First-principles data

TaNb5P6 (tantalum niobium phosphide) (Amm2, no. 38); r²SCAN; cell length a 6.642 Å; b lattice parameter 3.328 Å; length of lattice vector c 17.32 Å; crystal density 7.213 g cm⁻³; average nearest-neighbour interatomic distance 2.539 Å; shortest bond length from Nb to its first coordination sphere 2.540 Å
SnGe2SSe2 (P3m1, no. 156); PBEsol; cell length a 3.955 Å; length of lattice vector c 19.83 Å; crystal density 5.612 g cm⁻³; average nearest-neighbour interatomic distance 2.717 Å
Ti4Al3 intermetallic (P6/mmm, no. 191), +1% uniaxial deformation along [11-20]; r²SCAN; cell length a 5.157 Å; length of lattice vector c 4.920 Å; crystal density 3.970 g cm⁻³; average nearest-neighbour interatomic distance 2.574 Å; shortest bond length from Ti to its first coordination sphere 2.266 Å; maximum first-shell Ti–neighbour separation r_max 3.203 Å
InAl3PAs3 (Pmm2, no. 25), -0.8% uniaxial deformation along [001]; HSE06; cell length a 4.056 Å; b lattice parameter 4.057 Å; length of lattice vector c 11.38 Å; crystal density 4.004 g cm⁻³; average nearest-neighbour interatomic distance 2.454 Å; shortest bond length from In to its first coordination sphere 2.596 Å
W2AlC (tungsten aluminum carbide) (P63/mmc, no. 194); r²SCAN; cell length a 2.982 Å; length of lattice vector c 13.68 Å; crystal density 12.83 g cm⁻³; average nearest-neighbour interatomic distance 2.286 Å; shortest bond length from Al to its first coordination sphere 2.775 Å; maximum first-shell Al–neighbour separation r_max 2.982 Å
Bi2SbTe4 (Imma, no. 74); r²SCAN; cell length a 8.869 Å; b lattice parameter 12.41 Å; length of lattice vector c 9.014 Å; crystal density 7.031 g cm⁻³; average nearest-neighbour interatomic distance 3.127 Å
GaAlO3 (Cmcm); PBEsol; cell length a 2.717 Å; b lattice parameter 9.155 Å; length of lattice vector c 7.071 Å; crystal density 5.464 g cm⁻³; average nearest-neighbour interatomic distance 1.928 Å
14H-silicon carbide (P3m1, no. 156); HSE06; cell length a 3.074 Å; length of lattice vector c 35.18 Å; crystal density 3.238 g cm⁻³; average nearest-neighbour interatomic distance 1.882 Å [measured: a = 3.08, c = 35.277 Å (diffraction); SiC (phase not stated): density 3.16 g/cm³ (ceramic, 293 K, sintered)]
Y2NP (P4/nmm, no. 129), under 2 GPa; r²SCAN; cell length a 4.324 Å; length of lattice vector c 8.466 Å; crystal density 4.674 g cm⁻³; average nearest-neighbour interatomic distance 2.384 Å; average distance from the Y site to its first coordination shell 2.270 Å
Ni2CuAl intermetallic (P4/mmm, no. 123); PBEsol; cell length a 3.646 Å; length of lattice vector c 3.354 Å; crystal density 7.746 g cm⁻³; average nearest-neighbour interatomic distance 2.477 Å
Sr2CaMgCl8 (strontium calcium magnesium chloride) (Cmmm, no. 65), ε_biax = +2% in the (100) plane; HSE06; cell length a 9.042 Å; b lattice parameter 9.360 Å; length of lattice vector c 8.569 Å; crystal density 2.396 g cm⁻³; average nearest-neighbour interatomic distance 2.652 Å; shortest bond length from Cl to its first coordination sphere 2.516 Å
Sc3InAlN5 (scandium indium aluminum nitride) (R3m, no. 160), under 6 GPa; r²SCAN; cell length a 3.135 Å; length of lattice vector c 38.02 Å; crystal density 5.337 g cm⁻³; average nearest-neighbour interatomic distance 2.191 Å; shortest bond length from Sc to its first coordination sphere 2.204 Å; maximum first-shell Sc–neighbour separation r_max 2.229 Å
Fe3C2 (iron carbide) (Cmcm, no. 63); PBEsol; cell length a 2.771 Å; b lattice parameter 8.943 Å; length of lattice vector c 6.680 Å; crystal density 7.687 g cm⁻³; average nearest-neighbour interatomic distance 1.908 Å
Zn4O3S (I-42m, no. 121), +1.6% uniaxial deformation along [110]; HSE06; cell length a 4.859 Å; length of lattice vector c 9.312 Å; crystal density 5.160 g cm⁻³; average nearest-neighbour interatomic distance 2.038 Å; shortest bond length from O to its first coordination sphere 1.996 Å; maximum first-shell O–neighbour separation r_max 2.027 Å
Ag5Pd3Al intermetallic (Imm2, no. 44), ε_biax = -1.2% in the (010) plane; r²SCAN; cell length a 3.833 Å; b lattice parameter 8.892 Å; length of lattice vector c 8.443 Å; crystal density 10.22 g cm⁻³; average nearest-neighbour interatomic distance 2.719 Å; shortest bond length from Al to its first coordination sphere 2.653 Å
Ti2STe3 (Pm, no. 6); r2SCAN+rVV10; cell length a 6.398 Å; b lattice parameter 3.677 Å; length of lattice vector c 6.596 Å; crystal density 5.464 g cm⁻³; average nearest-neighbour interatomic distance 2.592 Å; conventional unit cell angle β 90.84 degrees
Co2Cu3NiAl6 intermetallic (Pm, no. 6); r²SCAN; cell length a 6.497 Å; b lattice parameter 2.856 Å; length of lattice vector c 8.231 Å; crystal density 6.051 g cm⁻³; average nearest-neighbour interatomic distance 2.471 Å; conventional unit cell angle β 108.1 degrees
strontium stannate (SrSnO3) (Imma, no. 74), +3.6% uniaxial deformation along [010]; HSE06; cell length a 5.679 Å; b lattice parameter 8.340 Å; length of lattice vector c 5.701 Å; crystal density 6.256 g cm⁻³; average nearest-neighbour interatomic distance 2.152 Å; shortest bond length from Sn to its first coordination sphere 2.040 Å [measured: unstrained SrSnO3 (orthorhombic, Pnma): density 6.56 g/cm³ (powder, X-ray density)]
Na2TlNbO4 (I-42m), +2% biaxial strain in the (110) plane; HSE06; cell length a 5.866 Å; length of lattice vector c 8.040 Å; crystal density 4.893 g cm⁻³; average nearest-neighbour interatomic distance 2.089 Å; shortest bond length from Tl to its first coordination sphere 2.797 Å; maximum first-shell Tl–neighbour separation r_max 3.406 Å
V2GaS4 (vanadium gallium sulfide) (I41/amd, no. 141), +1% uniaxial deformation along [110]; PBEsol; cell length a 7.038 Å; length of lattice vector c 9.909 Å; crystal density 4.058 g cm⁻³; average nearest-neighbour interatomic distance 2.318 Å; shortest bond length from V to its first coordination sphere 2.407 Å; maximum first-shell V–neighbour separation r_max 2.414 Å
GeBi2Se2Te2 (R-3m); r²SCAN; cell length a 4.192 Å; length of lattice vector c 39.67 Å; crystal density 7.457 g cm⁻³; average nearest-neighbour interatomic distance 2.905 Å; shortest bond length from Bi to its first coordination sphere 2.900 Å; maximum first-shell Bi–neighbour separation r_max 2.900 Å
Rb2SiH5F (I4mm); HSE06; cell length a 5.793 Å; length of lattice vector c 8.340 Å; crystal density 2.646 g cm⁻³; average nearest-neighbour interatomic distance 1.902 Å
Hf5ZrMnZn5 intermetallic (Imm2, no. 44); r²SCAN; cell length a 4.624 Å; b lattice parameter 13.82 Å; length of lattice vector c 6.544 Å; crystal density 10.85 g cm⁻³; average nearest-neighbour interatomic distance 2.783 Å
Fr3RbCu4 intermetallic (Pmmm, no. 47); r²SCAN; cell length a 4.306 Å; b lattice parameter 6.103 Å; length of lattice vector c 12.18 Å; crystal density 5.234 g cm⁻³; average nearest-neighbour interatomic distance 3.677 Å; shortest bond length from Cu to its first coordination sphere 3.614 Å
Sc3IrZn2 intermetallic (P4/mmm, no. 123); r²SCAN; cell length a 3.280 Å; length of lattice vector c 9.958 Å; crystal density 7.097 g cm⁻³; average nearest-neighbour interatomic distance 2.834 Å
Ti5CrMn6 (Immm), at 2.5 GPa; r²SCAN; cell length a 4.136 Å; b lattice parameter 5.847 Å; length of lattice vector c 12.36 Å; crystal density 6.898 g cm⁻³; average nearest-neighbour interatomic distance 2.485 Å; shortest bond length from Mn to its first coordination sphere 2.455 Å
C6H6In2F2O4 (P-1, no. 2), under 1 GPa; HSE06+D3; cell length a 5.204 Å; b lattice parameter 5.209 Å; length of lattice vector c 8.056 Å; crystal density 3.233 g cm⁻³; average nearest-neighbour interatomic distance 1.226 Å
PtPd3Fe4 intermetallic (I4/mmm, no. 139), nonmagnetic calculation; PBEsol; cell length a 3.689 Å; length of lattice vector c 14.51 Å; crystal density 12.40 g cm⁻³; average nearest-neighbour interatomic distance 2.579 Å
Y4AuAsSe2 (P2/m); r²SCAN; cell length a 7.133 Å; b lattice parameter 4.055 Å; length of lattice vector c 7.222 Å; crystal density 6.590 g cm⁻³; average nearest-neighbour interatomic distance 2.896 Å; conventional unit cell angle β 108.7 degrees
Ta9Ir intermetallic (C2/m, no. 12), +2% uniaxial deformation along [010]; r²SCAN; cell length a 13.79 Å; b lattice parameter 4.743 Å; length of lattice vector c 5.618 Å; crystal density 17.11 g cm⁻³; average nearest-neighbour interatomic distance 2.787 Å; shortest bond length from Ta to its first coordination sphere 2.775 Å
zinc selenide (ZnSe) (R3m, no. 160), ε_biax = +0.5% in the (0001) plane; HSE06; cell length a 4.048 Å; length of lattice vector c 39.42 Å; crystal density 5.143 g cm⁻³; average nearest-neighbour interatomic distance 2.472 Å; shortest bond length from Zn to its first coordination sphere 2.470 Å; maximum first-shell Zn–neighbour separation r_max 2.475 Å [measured: unstrained ZnSe (cubic, F-43m): density 5.266 g/cm³ (300 K)]
CoFe intermetallic (C2/m, no. 12); PBEsol; cell length a 8.782 Å; b lattice parameter 2.425 Å; length of lattice vector c 4.203 Å; crystal density 9.685 g cm⁻³; average nearest-neighbour interatomic distance 2.376 Å; conventional unit cell angle β 118.4 degrees [measured: CoFe (wairauite, Pm-3m): density 8.2 g/cm³]